{"formula": "yttrium oxyfluoride (YOF)", "sg": "P-3m1", "observed": "YOF (R-3m): band gap = 7.2 eV (powder)", "xc": "G₀W₀@r2SCAN", "computed E_g (G0W0) [eV]": 7.40}
{"formula": "LiGaSnS4", "sg": "I-4", "xc": "G₀W₀@r2SCAN", "computed E_g (G0W0) [eV]": 3.92}
{"formula": "LiGeBO4", "sg": "I-4", "xc": "G₀W₀@r2SCAN", "computed E_g (G0W0) [eV]": 8.24}
{"formula": "TlAlI4", "sg": "P21/m", "xc": "G₀W₀@r2SCAN", "computed E_g (G0W0) [eV]": 4.73}